Simulation summary

Q: What does ωB97X give for LiMgInO₃ (Imm2, no. 44)?
A: The calculated lowest direct bandgap is 9.541 eV.

Experimentally, BN (hexagonal (layered), P63/mmc) has a smallest direct gap of 6.42 eV (film, 300 K, photocurrent excitation spectroscopy).
Task: estimate the DFT-HSE06 result for cubic boron nitride (ε_biax = +0.8% in the (110) plane).
Answer: calculated lowest direct bandgap 10.27 eV

Task: estimate the AM05+U result for Ca₂CdZn₂Te₅ (I4̄m2, no. 119).
Answer: calculated lowest direct bandgap 1.405 eV

Q: What does DFT-PBEsol give for half-Heusler TiIrAs (P = 2 GPa)?
A: The calculated lowest direct bandgap is 0.944 eV.

Task: estimate the DFT-PBEsol result for CsRbPb2Cl6 (Pmn21).
Answer: calculated lowest direct bandgap 3.345 eV

Measurements on In2O3 (Ia-3) find a band gap of 2.8 eV (cubic, direct).
Q: What does DFT-HSE06 give for c-indium(III) oxide?
A: The calculated lowest direct bandgap is 2.612 eV.

Task: estimate the DD-PBE0 result for Fr₂CdTe₂ (Ibam, no. 72) (constrained to the Fr₂ZnTe₂ lattice).
Answer: calculated lowest direct bandgap 3.033 eV

Q: What does B1WC give for MgCu₂GeTe₄ (I4̄2m, no. 121) (ε_biax = +1.5% in the (001) plane)?
A: The calculated lowest direct bandgap is 0.855 eV.